With r2SCAN+D3(BJ), we obtain for triclinic C10H24Cu2N4O8 (P-1) (at 0.5 GPa) (remark: not the ground state) a magnetic moment per atom of 0.04 μB per atom.
With vdW-DF-cx, we obtain for trigonal Ba3Ta2CrO9 (barium tantalum chromium oxide) (P-3m1) a magnetic moment per atom of 0.13 μB per atom.
With HSE06, we obtain for rhombohedral Mn2Pd4InAs (manganese palladium indium arsenide) (R-3m) (lattice fixed to that of Mn2Pd4InSb) a magnetic moment per atom of 1.17 μB per atom.
As measured, UPTe (I4/mmm) has a saturation moment per atom of 0.4567 μB (5 K, spontaneous moment from easy-axis magnetisation). With N12, we obtain for tetragonal UPTe (P4/nmm) a magnetic moment per atom of 0.54 μB per atom.
Calculations on La2NiVO6 (R-3) (at 4.5 GPa) with MVS yield a magnetic moment per atom of 0.10 μB per atom.
With r²SCAN, we obtain for tetragonal CaMn2P2 (calcium manganese phosphide) (I4/mmm) (magnetic moments reversed on every other (110) plane) a magnetic moment per atom of 0.00 μB per atom.
With r²SCAN, we obtain for orthorhombic intermetallic Mn4Pt2CuAg (C222) ((001) biaxial strain, ε = +2%) a magnetic moment per atom of 0.00 μB per atom.
With HSE06, we obtain for monoclinic MnGe3SSe3 (Cm) (remark: not the ground state) a magnetic moment per atom of 0.62 μB per atom.
With GGA-PBEsol, we obtain for tetragonal intermetallic Pu2Rh2In (P4/mbm) a magnetic moment per atom of 1.96 μB per atom.
With LDA (VWN), we obtain for tetragonal intermetallic Mn2PtPdNi2 (P4/mmm) (at 4 GPa) a magnetic moment per atom of 1.41 μB per atom.
Calculations on RbPrCdSe3 (Cmcm) with GGA-PBEsol yield a magnetic moment per atom of 0.33 μB per atom.
Experimentally, unstrained Ni3Al (Pm-3m) has a saturation moment per atom of 0.0563 μB (magnetization measurement). With HSE12s, we obtain for γ′-Ni3Al (Pm-3m) (+1.6% uniaxial strain along [111]) a magnetic moment per atom of 0.62 μB per atom.
Calculations on monoclinic Ca2MnSbO6 (C2/m) (sheared by +2.4% between the [001] and [010] axes) with r²SCAN (remark: not the ground state) yield a magnetic moment per atom of 0.40 μB per atom.
With MS-B86bl, we obtain for Mn2NiIn3 (P4/mmm) a magnetic moment per atom of 1.10 μB per atom.
With r²SCAN, we obtain for CuMoO4-III (P-1) (remark: not the ground state) a magnetic moment per atom of 0.17 μB per atom.
Calculations on cubic Pb2FeNbO6 (lead iron niobium oxide) (Fm-3m) (+1.6% [110] uniaxial strain) with r²SCAN (remark: not the ground state) yield a magnetic moment per atom of 0.50 μB per atom.
With GGA-PBEsol, we obtain for tetragonal Ga4Fe4N (gallium iron nitride) (I4/mmm) a magnetic moment per atom of 0.31 μB per atom.
With mBEEF, we obtain for MoSnTe4 (Cmc21) (on the lattice of ZrSnTe4) a magnetic moment per atom of 0.22 μB per atom.
With SCAN, we obtain for tetragonal ZrMnGe (zirconium manganese germanide) (I4/mmm) (+2.25% [001] uniaxial strain) a magnetic moment per atom of 0.83 μB per atom.
With r²SCAN, we obtain for tetragonal intermetallic ScPd2Ni (P4/mmm) (magnetic moments reversed on every other (100) plane) a magnetic moment per atom of 0.00 μB per atom.
Calculations on orthorhombic TiV2Ta3Ge3 (titanium vanadium tantalum germanide) (Amm2) (sheared by +4.5% between the [001] and [100] axes) with r²SCAN yield a magnetic moment per atom of 0.35 μB per atom.
With r²SCAN, we obtain for rhombohedral intermetallic Ba2CoAu (R3m) a magnetic moment per atom of 0.37 μB per atom.
Calculations on orthorhombic intermetallic Co2RuNiCu3 (Fmm2) (I4mm-type order, 0% pairs of dissimilar atoms) with r²SCAN yield a magnetic moment per atom of 0.58 μB per atom.
Calculations on monoclinic La2Ni2O5 (lanthanum nickel oxide) (C2/c) (at 6 GPa) with GGA-PBEsol yield a magnetic moment per atom of 0.13 μB per atom.